Crystal	Symmetry	Case	Method	Remark	Result	measured
orthorhombic TiMo₃	Immm	(010) facet, t_film = 8.8 Å	DFT-r2SCAN	-	work function 4.52 eV	-
hexagonal Ni₆AuIn₄Bi	P6̄m2	Sn on the In site (SnIn) (site 2 of 3), site fraction 1/12	DFT-r2SCAN	-	a-axis lattice constant 5.206 Å; c 8.742 Å; mean distance between the dopant and its 6 nearest neighbours 2.585 Å; volume change per atom 0.021 %	-
hexagonal MgYAl	P6̄2m	(101̄0) facet, t_film = 6.3 Å	DFT-PBEsol	-	γ_surf 1.42 J m⁻²	-
monoclinic Sr₂AlGeP	P2₁/m	-	DFT-r2SCAN	-	electron band mass 0.42 m₀	-
monoclinic Cu₂Sb₂SeSTe₂	P2/m	-	rev-vdW-DF2	-	D_calc 6.060 g/cc; avg. NN distance rNN 2.655 Å; a-axis lattice constant 7.179 Å; b-axis length 4.154 Å; c 13.73 Å; lattice angle β of the conventional cell 99.65 °	-
tetragonal Cs₂MgCl₄	I4/mmm	(100) facet, t_film = 5.1 Å	DFT-PBEsol	-	valence band maximum below the vacuum level 5.91 eV	-
tetragonal Mg₅S₄Se	I4/mmm	-	PET-OMat-S (machine-learned potential)	-	bulk modulus 72 GPa	-
tetragonal Fe₃PtAl₄	P4/mmm	-	DFT-PBEsol	-	atomic volume 12.1 A^3/atom	-
rhombohedral indium monotelluride	R3̄m	nanosheet, 3 ML	optB86b-vdW	-	valence band maximum below the vacuum level 5.07 eV	-
Nb4AgSnC2	P-6m2	-	r2SCAN+D3(BJ)	-	atomic volume 15.3 A^3/atom	-
cubic CrIr₇	Fm3̄m	Pd on the Ir site (PdIr) (next to 12 Ir), site fraction 1/28	OFR2	doubtful	net μ_spin per cell 7.397 Bohr magnetons	-
As2O3	P21	-	HSE06+D3	-	atomic volume 17.0 A^3/atom	As2O3 (P21/c): volume 15.74 Å³/atom (diffraction)